Computed values

CuCNS (space group P63mc), Sb substituting for Cu, 1 in 8 by optB86b-vdW → computed widest gap near the Fermi level 0.723 eV, computed gap between filled and empty levels 0.723 eV [measured: undoped CuCNS (P63mc): band gap = 3.6 eV]
Rb2CdZn2O4 (space group C2/m) by PBEsol → computed widest gap near the Fermi level 1.173 eV, computed gap between filled and empty levels 1.173 eV
MgZn3SeTe3 (space group R3m) by HSE06 → computed widest gap near the Fermi level 2.297 eV, computed gap between filled and empty levels 2.297 eV
WLa2O6 (space group P2_1/c), neutral H at an interstitial site, 36-atom cell by r2SCAN → computed widest gap near the Fermi level 3.137 eV, computed gap between filled and empty levels 0.420 eV
BaO6Br2 (space group C2/c), neutral O vacancy defect (site 1 of 3), 36-atom cell by r²SCAN+D4 → computed widest gap near the Fermi level 3.019 eV, computed gap between filled and empty levels 3.019 eV
CaSrPI (space group R3m), Br substitutional on I, 25% Br by DD-RSH-CAM → computed widest gap near the Fermi level 2.754 eV, computed gap between filled and empty levels 2.754 eV
Pt2Sn2HfS10 (space group P3m1), Al substitutional on Sn (site 1 of 2), 1 in 6 by r²SCAN+rVV10 → computed widest gap near the Fermi level 0.619 eV, computed gap between filled and empty levels 0.000 eV
MnKCO3F (space group P-6c2), Au substitutional on Mn, 1 in 6 by HSE06 (remark: not the ground state) → computed widest gap near the Fermi level 2.153 eV, computed gap between filled and empty levels 2.153 eV, net spin moment of the cell 24 μB, largest spin moment on one atom 4.431 μB
SnZn2SiP4 (space group I-4), As substitutional on P, 1 in 16 by MN15 → computed widest gap near the Fermi level 3.265 eV, computed gap between filled and empty levels 3.265 eV
SnGe2STe2 (space group Pm) by rSCAN → computed widest gap near the Fermi level 0.890 eV, computed gap between filled and empty levels 0.890 eV
Hf2BiNaO6 (space group R3), neutral O vacancy defect (2-fold site), 40-atom cell by HISS → computed widest gap near the Fermi level 2.437 eV, computed gap between filled and empty levels 2.437 eV
LiH3N3C3O3Cl (space group R3m), neutral H vacancy defect, 28-atom cell by HSE06 → computed widest gap near the Fermi level 2.946 eV, computed gap between filled and empty levels 2.555 eV, net spin moment of the cell 1 μB, largest spin moment on one atom 0.457 μB
SnGe2Si4 (space group Imm2) by HSE06 → computed widest gap near the Fermi level 0.590 eV, computed gap between filled and empty levels 0.590 eV
GaAg2ScS4 (space group I-4) by r²SCAN+rVV10 → computed widest gap near the Fermi level 2.093 eV, computed gap between filled and empty levels 2.093 eV
scheelite-type WBaO4, Ca substitutional on Ba, 1 in 4 by HSE06 → computed widest gap near the Fermi level 6.223 eV, computed gap between filled and empty levels 6.223 eV
Zn2SiO4 (space group I-42d) by r²SCAN0 → computed widest gap near the Fermi level 5.813 eV, computed gap between filled and empty levels 5.813 eV [measured: Zn2SiO4 (willemite, R-3): band gap = 5.4 eV]